Simulation summary

Calculations on Ag2ScAlO4 (space group No. 164) with HSE06 yield a computed direct band gap of 3.796 eV.
With HSE06+D3(BJ), we obtain for cubic CsPbBr3 (space group Pm-3m) a computed direct band gap of 2.091 eV.
Calculations on cubic perovskite CaSnO3 (space group Pm-3m) with MS2 yield a computed direct band gap of 3.164 eV.
Calculations on Sc7InN8 (space group No. 12) with GGA-PBE yield a computed direct band gap of 0.486 eV.
Calculations on SrPbZrTiO6 (space group Pmm2) (+3% uniaxial strain along [001]) with HSE06 yield a computed direct band gap of 4.359 eV.
With HSE06, we obtain for RbLuTi2O6 (space group No. 38) a computed direct band gap of 4.528 eV.
Calculations on InAl3B2N6 (space group No. 8) with GGA-PBE yield a computed direct band gap of 1.088 eV.
Calculations on KMgYN2 (space group No. 115) (under 2 GPa pressure) with HSE06@PBE yield a computed direct band gap of 2.774 eV.
With PBE0@PBE, we obtain for Ta2O5 (space group No. 65) (under biaxial strain of +2.4% in the (010) plane, other dimensions fixed) a computed direct band gap of 4.907 eV. As measured, unstrained Ta2O5 (Amm2) has a band gap of 4.0 eV (powder, diffuse reflectance).
With HSE06@PBE, we obtain for WSeTe (space group No. 186) a computed direct band gap of 1.860 eV.
Calculations on InAl2P3 (space group P3m1) (on the lattice of InAl2As3) with GW (G0W0@LDA) yield a computed direct band gap of 1.715 eV.
Calculations on HfO2 (space group No. 137) (-1.5% (110) biaxial strain) with HSE06@PBE yield a computed direct band gap of 6.459 eV. As measured, unstrained HfO2 (monoclinic, P21/c) has a smallest direct gap of 5.61 eV (powder, 300 K, diffuse reflectance).